{"formula": "tetragonal CeIrGe₃", "sg": "I4mm, tetragonal", "expt.": "ordered moment = 0.62 μB (for Ce, 1.5 K, powder neutron diffraction)", "xc": "DFT-r2SCAN", "near-Fermi-level density of states (DOS, window half-width ≈ 0.4 eV) [states/eV per atom]": 0.497, "spin polarisation in the vicinity of the Fermi level [%]": 40.10, "largest on-site spin moment [Bohr magnetons]": 0.964}
{"formula": "Hf5In3", "sg": "P4/mmm", "case": "(110) surface, 10.9 Å film", "xc": "DFT-r2SCAN", "near-Fermi-level density of states (DOS, window half-width ≈ 0.2 eV) [states/eV per atom]": 0.937}
{"formula": "monoclinic Al₆PAs₅", "sg": "C2, monoclinic", "case": "neutral V_Al defect (site 1 of 3), supercell size: 48 atoms, reference: pure elements", "xc": "DFT-HSE06", "E_form [eV]": 5.0}
{"formula": "orthorhombic Mo₂C", "sg": "Pnnm, orthorhombic", "xc": "PET-MAD-S 1.6 (machine-learned potential)", "atomic volume [Å3/atom]": 12}
{"formula": "In6GaAs2PSb4", "sg": "Cm", "xc": "DFT-r2SCAN", "avg. distance from As to its 4 NNs [Å]": 2.650, "avg. distance from P to its 4 NNs [Å]": 2.565}
{"formula": "cubic Mo₆CoAg", "sg": "Pm3̄, cubic", "xc": "DFT-HSE06", "near-Fermi-level density of states (DOS, window half-width ≈ 0.4 eV) [states/eV per atom]": 0.553, "spin polarisation in the vicinity of the Fermi level [%]": -2.47, "largest on-site spin moment [Bohr magnetons]": 2.323}
{"formula": "RuB2", "sg": "Pmmn", "case": "Ga substituting for B, 6.25% Ga", "xc": "TM", "near-Fermi-level density of states (DOS, window half-width ≈ 0.4 eV) [states/eV per atom]": 0.265}
{"formula": "orthorhombic FeAgCuO₄", "sg": "Imma, orthorhombic", "xc": "DFT-PBEsol", "length of lattice vector a [Å]": 5.576, "b-axis lattice constant [Å]": 5.643, "c [Å]": 9.692}
{"formula": "tetragonal Mn₂CoNi", "sg": "I4̄m2, tetragonal", "case": "(100)-oriented surface, 3.5 Å slab", "xc": "DFT-HSE06", "near-Fermi-level density of states (DOS, window half-width ≈ 0.2 eV) [states/eV per atom]": 0.247, "spin polarisation in the vicinity of the Fermi level [%]": -11.60, "largest on-site spin moment [Bohr magnetons]": 4.233}
{"formula": "tetragonal Ta₂NbIr", "sg": "P4₂/mmc, tetragonal", "case": "Pt_Ir defect, 1 out of 8", "xc": "DFT (LDA)", "near-Fermi-level density of states (DOS, window half-width ≈ 0.4 eV) [states/eV per atom]": 0.699}
{"formula": "tetragonal Co₅Pt₄", "sg": "I4/mmm, tetragonal", "case": "(100)-oriented surface, 7.8 Å slab", "xc": "DFT-PBEsol", "WF [eV]": 4.8}
{"formula": "BaSrO4", "sg": "Cmmm", "xc": "DFT-HSE06", "calculated band gap [eV]": 4.1}